Computed values

Within r2SCAN+rVV10, MgTeO$_4$ (No. 30) is found to have a cell volume per atom of 11 Å³ per atom.
Within r²SCAN, Na3GaF6 (P21/c) is found to have a cell volume per atom of 12 Å³ per atom.
Sn$_2$OIF (No. 67) was studied in r2SCAN+rVV10, where its cell volume per atom equals 22 Å³ per atom.
Na$_3$PO$_4$ (tribasic sodium phosphate) (No. 121) was studied in r²SCAN, where its cell volume per atom equals 13 Å³ per atom.
Y3ThN4 (R-3m) was studied in GGA-PBE, where its cell volume per atom equals 15 Å³ per atom.
Within r²SCAN, CuMg2O2F (R-3m) is found to have a cell volume per atom of 13 Å³ per atom.
ZrSe$_3$ (zirconium triselenide) (No. 11) was studied in r2SCAN+rVV10, where its cell volume per atom equals 24 Å³ per atom. Experimentally, ZrSe3 (P21/m) has a volume of 23.74 Å³/atom (diffraction).
LiBiCdCl6 (R3) was studied in r2SCAN+rVV10, where its cell volume per atom equals 25 Å³ per atom.